Computed values

G0W0@HSE06 run on Sr2(HF2)F5 (No. 164), start: HSE06 finished: least direct gap by G0W0 from HSE06 = 7.69 eV, excess of the least direct gap over the band gap by G0W0 from HSE06 = 0.04 eV
G0W0@HSE06 run on Cs2H17 (Pmm2) finished: least direct gap by G0W0 from HSE06 = 5.75 eV, excess of the least direct gap over the band gap by G0W0 from HSE06 = 0.00 eV
G0W0@HSE06 run on Ba5H2Se3F10 (P1) finished: least direct gap by G0W0 from HSE06 = 3.57 eV, excess of the least direct gap over the band gap by G0W0 from HSE06 = 0.11 eV
G0W0@HSE06 run on K2ZnTe2 (No. 139), start: HSE06 finished: least direct gap by G0W0 from HSE06 = 4.91 eV, excess of the least direct gap over the band gap by G0W0 from HSE06 = 0.46 eV [measured: K2ZnTe2 (Ibam): band gap = 3.0 eV (powder, optical)]
G0W0@HSE06 run on KN2(NH2) (No. 67), start: HSE06 finished: least direct gap by G0W0 from HSE06 = 5.83 eV, excess of the least direct gap over the band gap by G0W0 from HSE06 = 0.05 eV
G0W0@HSE06 run on beta-NaFeO2-type lithium thiogallate, start: HSE06 finished: least direct gap by G0W0 from HSE06 = 5.11 eV, excess of the least direct gap over the band gap by G0W0 from HSE06 = 0.00 eV [measured: optical gap = 4.02 eV (at 80 K, from a Tauc plot of absorption, on a single crystal)]
G0W0@HSE06 run on KTlH2S2 (No. 87) finished: least direct gap by G0W0 from HSE06 = 3.79 eV, excess of the least direct gap over the band gap by G0W0 from HSE06 = 0.00 eV
G0W0@HSE06 run on Na3CoH6 (No. 225), start: HSE06 finished: least direct gap by G0W0 from HSE06 = 4.74 eV, excess of the least direct gap over the band gap by G0W0 from HSE06 = 0.01 eV